Calculated properties

intermetallic RhCo2Ni2Al5(110) surface (P4/mmm), 8.1 Å film by DFT (PBEsol) => surface formation energy 2.08 J m-2
intermetallic TiTa3V8 (P3m1), neutral vanadium vacancy defect (site 1 of 4), 36-atom cell, from the pure elements by DFT (PBEsol) => formation energy E_f 2.58 eV
Te3SeO8 (Pm) by rev-vdW-DF2 => volume per atom 14.9 Å³/atom; vs experiment: Te3SeO8 (P-1): volume 14.64 Å³/atom (diffraction)
ordered Ga0.875Al0.125As (Cm), neutral arsenic vacancy defect (site 8 of 8), 48-atom cell by DFT (PBEsol) (remark: doubtful) => total magnetization of the cell 0.374 μ_B, largest local magnetic moment (spin contribution) 0.044 μ_B
RuPN (Pmn21) by MACE-MPA-0 (machine-learned potential) => bulk elastic modulus 133 GPa
Mg2Sc2Au2AgZn (P-4m2), neutral Au-on-Zn antisite, 32-atom cell, from the pure elements by DFT (r2SCAN) => formation energy E_f -0.86 eV
intermetallic MnFe2CoPt2(110) surface (P4mm), 5.6 Å film by MACE-MPA-0 (machine-learned potential) => surface formation energy 2.06 J m-2
LaTaGe (P4/nmm), Si substituting for Ge, 1 in 8 by rev-vdW-DF2 (remark: doubtful: it includes the strain energy of another functional's geometry) => substitutional energy -0.05 eV